{"compound": "Pb₂InSbO₆", "space_group": "No. 123", "method": "DFT-PBEsol", "m_e* [m_e]": 0.31}
{"compound": "ordered HgSe₀.₂₅Te₀.₇₅", "space_group": "No. 156", "method": "SevenNet-l3i5 (machine-learned potential)", "lowest optical phonon frequency at Γ (imaginary shown as negative) [cm-1]": 17.43}
{"compound": "ordered Zr₀.₂Ti₀.₈N", "space_group": "No. 71", "system": "external pressure of 6 GPa", "method": "GFN1-xTB (tight binding)", "volume [Å^3/atom]": 9.1}
{"compound": "ordered W₀.₇₅Mo₀.₂₅S₂", "space_group": "No. 187", "system": "+2.25% shear deformation between [11̄00] and [0001]", "method": "rSCAN", "computed bandgap energy [eV]": 0.93, "measured": "W0.75Mo0.25S2 (alloy, P63/mmc): band gap 2.27 eV (1 layer, 300 K, scanning tunnelling spectroscopy)"}
{"compound": "SnSiO4", "space_group": "P21", "system": "+1% biaxial strain in the (010) plane", "method": "HSE06@PBE", "computed lowest direct bandgap [eV]": 4.362}
{"compound": "AuVO₄", "space_group": "No. 15", "method": "DFT-r2SCAN", "maximum site-projected spin moment [Bohr magnetons]": 0.000}
{"compound": "SnZnTe₂", "system": "two-dimensional crystal, biaxial strain ε_∥ = +3%", "method": "DFT-PBEsol", "lowest optical phonon frequency at Γ (imaginary shown as negative) [cm-1]": 25.78}
{"compound": "PdNi5Sn2", "space_group": "Pmm2", "method": "DFT-PBE", "density of states N(E) averaged over approximately E_F ± 0.2 eV [states/eV per atom]": 0.654}
{"compound": "LuYAl2O6", "space_group": "Imm2", "method": "MACE-MPA-0+D3(BJ) (machine-learned potential)", "B_0 [GPa]": 188}
{"compound": "ordered Ga₀.₆Al₀.₄Sb", "space_group": "No. 44", "method": "DFT-PBEsol", "formation energy per atom [eV per atom]": -0.11}
{"compound": "ordered In₀.₂₅Ga₀.₂₅Al₀.₅N", "space_group": "No. 111", "method": "DFT-r2SCAN", "computed bandgap energy [eV]": 2.37}
{"compound": "Li5Ag3MnO6", "space_group": "Cc", "method": "PBE+U", "net magnetization [Bohr magnetons per atom]": 0.20}
{"compound": "zinc-blende Si₀.₅Ge₀.₅", "system": "+0.8% isotropic strain within the (110) plane", "method": "MS2", "computed bandgap energy [eV]": 0.89, "measured": "Si0.5Ge0.5 (alloy, amorphous): optical gap 1.45 eV (film, hydrogenated a-Si,Ge:H, about 50 at.% Ge, glow discharge, Tauc plot)"}
{"compound": "ZrTiNbN₃", "space_group": "No. 44", "system": "uniaxial ε_[100] = -2.25%, ε_⊥ = 0", "method": "DFT-PBE", "density of states N(E) averaged over approximately E_F ± 0.2 eV [states/eV per atom]": 0.406, "strain energy E_s [meV/atom]": 8.769, "uniaxial normal stress (compression negative) [GPa]": -11.42}
{"compound": "Sn₂CGe", "space_group": "No. 115", "method": "DFT-PBE", "formation energy per atom [eV per atom]": 0.72}
{"compound": "zinc-blende ZnS", "space_group": "F-43m", "system": "-1% biaxial strain in the (111) plane", "method": "DFT-PBEsol", "computed lowest direct bandgap [eV]": 2.096, "measured": "unstrained ZnS (zincblende, F-43m): band gap 3.66 eV (300 K)"}
{"compound": "Rh", "method": "SCAN", "Debye characteristic temperature from elastic data [K]": 502.2, "measured": "Debye temperature 512 K (compiled low-temperature limit)"}
{"compound": "orthorhombic ZnGeN₂", "space_group": "No. 33", "method": "DFT-PBEsol", "m_e* [m_e]": 0.18}
{"compound": "ordered W₀.₅Mo₀.₅Se₂", "system": "two-dimensional crystal", "method": "DFT-PBE", "conduction band minimum below the vacuum level [eV]": 4.96}
{"compound": "Pb₂HfSnO₆", "space_group": "No. 123", "method": "DFT-PBE", "hole eff. mass (directional harmonic avg.) [m_e]": 1.701}
{"compound": "delafossite CuInO₂", "system": "+0.8% isotropic strain within the (101̄0) plane", "method": "DFT-PBE", "strain energy E_s [meV/atom]": 1.275, "average of the two in-plane principal stresses (tension taken as positive) [GPa]": 1.927}
{"compound": "Pd₂CuSn", "space_group": "No. 156", "system": "keeping the Ag₂CuSn lattice", "method": "DFT-PBE", "density of states N(E) averaged over approximately E_F ± 0.2 eV [states/eV per atom]": 0.540, "average Fermi velocity [10⁵ m/s]": 5.164}
{"compound": "Mg2Pb", "space_group": "Fm-3m", "method": "PET-OMat-S (machine-learned potential)", "volume [Å^3/atom]": 27.5, "measured": "volume 26.62 Å³/atom (diffraction)"}
{"compound": "3R-TaS2", "space_group": "R3m", "method": "PBE+D3(BJ)", "density of states N(E) averaged over approximately E_F ± 0.2 eV [states/eV per atom]": 0.729, "average Fermi velocity [10⁵ m/s]": 2.785, "G_VRH [GPa]": 35.47, "Hill Young's modulus E_H [GPa]": 88.37, "elastic stiffness constant C11 [GPa]": 205.6, "elastic stiffness constant C12 [GPa]": 66.88}
{"compound": "MoNiSi", "space_group": "No. 216", "method": "DFT-PBEsol", "density [g/cm3]": 7.123, "average nearest-neighbor distance [Å]": 2.401, "unit-cell edge length a [Å]": 5.544, "average distance from the Ni site to its 8 nearest neighbors [Å]": 2.401}
{"compound": "Pb2SnNb3O9", "space_group": "P-3m1", "system": "-0.8% biaxial strain in the (0001) plane", "method": "PET-OMAD-S (machine-learned potential)", "volume [Å^3/atom]": 13.1}
{"compound": "CoNi₂Cu", "space_group": "No. 10", "system": "-1.2% isotropic strain within the (010) plane", "method": "DFT-PBE", "net magnetization [Bohr magnetons per atom]": 0.67}
{"compound": "rutile-type RuO₂", "method": "AM05", "volume [Å^3/atom]": 10.3, "measured": "volume 10.45 Å³/atom (diffraction)"}
{"compound": "ordered W₀.₅Mo₀.₅O₂", "space_group": "No. 187", "method": "DFT-PBEsol", "hole eff. mass (directional harmonic avg.) [m_e]": 0.486}
{"compound": "HgPbSSe", "space_group": "No. 160", "method": "PET-MAD-S 1.6 (machine-learned potential)", "volume [Å^3/atom]": 25.2}
{"compound": "SnSb₂Te₄", "system": "two-dimensional crystal, uniaxial ΔL/L_0 = +1.5% along the in-plane direction orthogonal to a shortest lattice vector", "method": "DFT (LDA)", "conduction band minimum below the vacuum level [eV]": 4.62}
{"compound": "ordered Sn₀.₂₅Ge₀.₂₅Si₀.₅O₂", "space_group": "No. 5", "method": "DFT-PBE", "remark": "doubtful: it includes the strain energy of another functional's geometry", "formation energy per atom [eV per atom]": -2.12}